Ge2Bi2SeTe4 in Cm (+1% biaxial strain in the (001) plane) was studied in PBEsol, where its length of lattice vector a equals 13.58 Å, its b equals 6.102 Å, its lattice constant c equals 9.419 Å, its density ρ equals 6.894 g/cm3, its mean nearest-neighbour distance equals 2.835 Å and its shortest bond length from Se to its first coordination sphere equals 2.822 Å.
monoclinic Ag-Cu-Sn compound Ag<sub>2</sub>CuSn in Pm, #6 ((001) biaxial strain, ε = -1.2%) was studied in PBEsol, where its length of lattice vector a equals 4.985 Å, its b equals 4.527 Å, its lattice constant c equals 5.923 Å, its density ρ equals 9.893 g/cm3, its mean nearest-neighbour distance equals 2.761 Å and its shortest bond length from Cu to its first coordination sphere equals 2.695 Å.
A two-dimensional (2D) nanosheet of ScSbSe<sub>2</sub>Te was studied in LDA, where its length of lattice vector a equals 3.939 Å, its mean nearest-neighbour distance equals 2.763 Å, its thickness d from the bottommost to the topmost atom equals 6.663 Å, its shortest bond length from Sc to its first coordination sphere equals 2.776 Å and its largest Sc–ligand distance in the first coordination shell equals 2.791 Å.
tetragonal RbBr<sub>2</sub>Cl in P4/mmm, #123 was studied in PBEsol, where its length of lattice vector a equals 4.559 Å, its lattice constant c equals 8.033 Å, its density ρ equals 2.792 g/cm3 and its mean nearest-neighbour distance equals 2.704 Å.
orthorhombic NbRuO<sub>4</sub> (niobium ruthenium oxide) in Cmmm, #65 was studied in r²SCAN, where its length of lattice vector a equals 6.508 Å, its b equals 6.606 Å, its lattice constant c equals 3.126 Å, its density ρ equals 6.375 g/cm3, its mean nearest-neighbour distance equals 2.000 Å and its shortest bond length from O to its first coordination sphere equals 1.985 Å.
monoclinic Ca<sub>2</sub>WMoO<sub>8</sub> (calcium tungsten molybdenum oxide) in C2, #5 ([010] axis strained uniaxially by -1.2%) was studied in PBE, where its length of lattice vector a equals 11.46 Å, its b equals 6.483 Å, its lattice constant c equals 4.990 Å, its density ρ equals 4.757 g/cm3, its mean nearest-neighbour distance equals 1.912 Å and its shortest bond length from W to its first coordination sphere equals 1.810 Å.
cubic Mn<sub>3</sub>As<sub>4</sub>O<sub>6</sub>F<sub>6</sub> in I-43m, #217 was studied in PBE+U, where its length of lattice vector a equals 8.426 Å.
trigonal Hf<sub>2</sub>TiO<sub>6</sub> (hafnium titanium oxide) in P-3m1, #164 (P = 20 GPa) was studied in PBEsol, where its length of lattice vector a equals 3.452 Å, its lattice constant c equals 8.302 Å, its density ρ equals 9.706 g/cm3, its mean nearest-neighbour distance equals 2.062 Å, its shortest bond length from Ti to its first coordination sphere equals 1.978 Å and its largest Ti–ligand distance in the first coordination shell equals 2.077 Å.
orthorhombic tridymite (silica) in C222<sub>1</sub>, #20 ([100] axis strained uniaxially by +0.8%) was studied in PBE, where its length of lattice vector a equals 5.083 Å, its b equals 8.900 Å, its lattice constant c equals 8.410 Å, its density ρ equals 2.098 g/cm3, its mean nearest-neighbour distance equals 1.620 Å and its shortest bond length from O to its first coordination sphere equals 1.616 Å. Measurements on SiO2 (C2221) find a = 5.034, b = 8.755, c = 8.212 Å (diffraction, on the paper's own axes). Measurements on unstrained SiO2 (α-tridymite, C2221) find a density of 2.26 g/cm³ (natural mineral).
Within r²SCAN, cubic thorium dioxide (ThO<sub>2</sub>) in Fm-3m, #225 is found to have a length of lattice vector a of 5.602 Å, a density ρ of 9.977 g/cm3, a mean nearest-neighbour distance of 2.426 Å and a min. NN distance for Th of 2.426 Å. In experiments on ThO2 (Fm-3m), a = 5.6 Å (fluorite, 298 K) and the density is 9.86 g/cm³ (theoretical density).
Within r²SCAN, monoclinic SnGeSi<sub>2</sub>O<sub>8</sub> in C2, #5 ([100] axis strained uniaxially by -1.6%) is found to have a length of lattice vector a of 7.002 Å, a b of 7.118 Å, a lattice constant c of 7.197 Å, a density ρ of 3.477 g/cm3, a mean nearest-neighbour distance of 1.660 Å and a shortest bond length from Si to its first coordination sphere of 1.623 Å.
orthorhombic La-Ni-In compound LaNiIn<sub>2</sub> in Cmmm, #65 was studied in PBEsol, where its length of lattice vector a equals 4.504 Å, its b equals 18.61 Å, its lattice constant c equals 4.390 Å, its density ρ equals 7.712 g/cm3, its mean nearest-neighbour distance equals 2.742 Å and its shortest bond length from In to its first coordination sphere equals 2.502 Å.
Within PBE, monoclinic yttrium niobate (YNbO<sub>4</sub>) in P2<sub>1</sub>/c, #14 ([001] axis strained uniaxially by -1.2%) is found to have a length of lattice vector a of 5.856 Å, a b of 5.039 Å, a lattice constant c of 5.756 Å, a density ρ of 5.120 g/cm3, a mean nearest-neighbour distance of 2.019 Å and a shortest bond length from Nb to its first coordination sphere of 1.949 Å. As measured, unstrained YNbO4 (C2/c) has a density of 5.52 g/cm³.
orthorhombic HfZr<sub>2</sub>TiN<sub>4</sub> (hafnium zirconium titanium nitride) in Pmm2, #25 ([100] axis strained uniaxially by -1%) was studied in PBE, where its length of lattice vector a equals 3.098 Å, its b equals 5.407 Å, its lattice constant c equals 5.428 Å, its density ρ equals 8.489 g/cm3, its mean nearest-neighbour distance equals 2.228 Å and its shortest bond length from Ti to its first coordination sphere equals 2.205 Å.
rhombohedral ScV<sub>2</sub>SbO<sub>6</sub> in R3, #146 was studied in PBE+U, where its length of lattice vector a equals 5.360 Å and its lattice constant c equals 14.35 Å.
A two-dimensional (2D) nanosheet of germanium selenide (GeSe) was studied in PBE, where its length of lattice vector a equals 3.979 Å, its b equals 4.243 Å, its mean nearest-neighbour distance equals 2.539 Å, its thickness d from the bottommost to the topmost atom equals 2.616 Å, its shortest bond length from Se to its first coordination sphere equals 2.539 Å and its largest Se–ligand distance in the first coordination shell equals 2.666 Å.